According to LAK, hexagonal NiSe [P63/mmc, hexagonal] has a density of states within about 0.2 eV of the Fermi level of 0.689 states/eV per atom and a mean Fermi velocity of 3.748 10⁵ m/s.
According to GGA-PBE, GaZnS2Cl [P2/m, monoclinic] (under 3 GPa) has a longest distance from Cl to its first shell of neighbours of 2.625 Å and a change in volume of -6.705 %.
According to GGA-PBE, BaSrHf2O6 [P4/mmm] has an energy of formation of -3.38 eV/atom.
At the PET-OMat-S (machine-learned potential) level, Cu2Ca3O4Cl2 [I4/mmm, tetragonal] (ε_[001] = +2.4%, uniaxial) shows a volume of 15.2 Å³/atom.
At the r²SCAN level, AlGaLu2O6 [R3, rhombohedral] shows an energy of formation of -3.23 eV/atom.
At the DFT-LDA level, LaIr3 [R-3m] (at 4 GPa) shows a volume of 17.6 Å³/atom.
At the GGA-PBEsol level, Al3CdNi12 [P4/mmm, tetragonal] shows a density of states within about 0.4 eV of the Fermi level of 0.971 states/eV per atom, a spin polarisation near the Fermi level of -35.69 % and a largest spin moment on one atom of 0.334 μB.
According to GGA-PBE, VZr2Hf2N5 [R-3m, rhombohedral] has a density of states within about 0.2 eV of the Fermi level of 0.409 states/eV per atom.
At the r²SCAN level, In2Pt [Fm-3m, cubic] (biaxially strained by +1% in the (001) plane) shows a density of states within about 0.2 eV of the Fermi level of 0.369 states/eV per atom, a mean Fermi velocity of 11.72 10⁵ m/s, an energy relative to the unstrained cell of 1.724 meV/atom and a mean in-plane stress, positive in tension of 1.269 GPa.
According to PBE+U, MoW3Ni4O16 [C2, monoclinic] has a volume of 11.2 Å³/atom.
At the GGA-PBEsol level, HfAgGa2 [P4/mmm] (-1.5% biaxial strain in the (001) plane) shows a density of states within about 0.2 eV of the Fermi level of 0.324 states/eV per atom and a mean Fermi velocity of 7.112 10⁵ m/s.
At the r²SCAN level, B8 AlAs shows a density of 4.679 g/cm³, a mean distance to the nearest neighbour of 2.625 Å, a lattice constant a of 3.750 Å, a lattice constant c of 5.940 Å and a shortest distance from Al to another atom of 2.625 Å. As measured, AlAs (cubic, F-43m) has a density of 3.76 g/cm³ (300 K).
According to GFN1-xTB (tight binding), SnSi3CGe3 [Pmm2] has a density of states within about 0.2 eV of the Fermi level of 0.113 states/eV per atom.
At the GGA-PBE level, MgCdC2S6 [R-3, rhombohedral] (biaxially strained by -0.5% in the (0001) plane) shows a mean electron mass of 0.50 m_e.
According to GGA-PBEsol, orthorhombic perovskite AlScO3 has an energy relative to the R3 structure of -74.56 meV/atom.
According to GGA-PBEsol, SrCaO2 [P-6m2] (+2% uniaxial strain along [1-100]) has a theoretical smallest direct gap of 3.194 eV.
According to DFT-LDA, Mn2PI [Cm, monoclinic] has a volume of 17.3 Å³/atom.
According to GGA-PBE, CaCu3Ti4O12 [Im-3] (+1.5% biaxial strain in the (001) plane) has a largest spin moment on one atom of 0.558 μB, an energy relative to the unstrained cell of 5.473 meV/atom and a mean in-plane stress, positive in tension of 5.829 GPa. In the lab, unstrained CaCu3Ti4O12 (Im-3) shows an ordered moment of 0.796 μB (for Cu, 2 K, four-circle neutron diffraction).
At the GGA-PBE level, rutile SnO2 shows a theoretical band gap of 0.94 eV. Experimentally, it has a band gap of 3.47 eV (298 K).
According to GGA-PBEsol, Al3Mg [Cmmm, orthorhombic] has a density of 2.501 g/cm³, a mean distance to the nearest neighbour of 2.890 Å, a lattice constant a of 5.780 Å, a lattice constant b of 8.256 Å, a lattice constant c of 2.929 Å and a mean distance from the Al site to its 12 nearest neighbours of 2.913 Å.
According to GGA-PBE, PtCo [Pm-3m, cubic] (remark: without LO-TO splitting) has a top optical phonon of 197 cm-1.
According to GGA-PBEsol, WGePbO6 [P2] (at 0.5 GPa) has a lattice constant a of 5.877 Å, a lattice constant b of 5.194 Å, a lattice constant c of 5.911 Å, a density of 5.326 g/cm³, a mean distance to the nearest neighbour of 1.795 Å and a shortest distance from O to its first shell of neighbours of 1.692 Å.
At the GGA-PBEsol level, B2 MgAg [Pm-3m] (at 12 GPa) shows a lattice constant a of 3.150 Å, a density of 7.019 g/cm³, a mean distance to the nearest neighbour of 2.728 Å, a shortest distance from Ag to its first shell of neighbours of 2.728 Å, a longest distance from Ag to its first shell of neighbours of 2.728 Å and a change in volume of -11.63 %. Experimentally, MgAg (beta', Pm-3m) at ambient pressure has a density of 6.05 g/cm³ (single crystal, 250 K). Experimentally, MgAg (CsCl type, Pm-3m) at ambient pressure has a = 3.31 Å (298 K).
According to DFT-LDA, Na6Cl5Br [Cmmm, orthorhombic] has a hole mass (harmonic mean over directions) of 1.252 m_e.